AlGa (C2/m), 4 + 4 superlattice; SOGGA; calculated Eg 0.00 eV
copper germanium selenide (Cc); HSE06 hybrid DFT; calculated Eg 0.45 eV [experiment: band gap = 0.81 eV (300 K, optical absorption edge)]
NiPtAl4 (Pmmn), 2 + 2 superlattice; r2SCAN meta-GGA; calculated Eg 0.00 eV
Li2Lu2Pd2SiGe (R3m), 1 + 1 superlattice; DD-PBE0; calculated Eg 0.56 eV